Computed values

hexagonal AmRbCO₅ (space group P6₃/mmc)
functional: PBEsol
a-axis length: 5.085 angstrom
c-axis lattice parameter: 10.75 angstrom
lab value: a = 5.12, c = 10.46 Å (diffraction)

orthorhombic Ni₄PdFe₃ (space group Pmma)
functional: WC
density of electronic states g(E) within roughly 0.4 eV on either side of the Fermi level: 0.850 states/eV per atom
spin polarization near the Fermi level: -51.70 %
largest atomic spin magnetic moment: 2.825 μB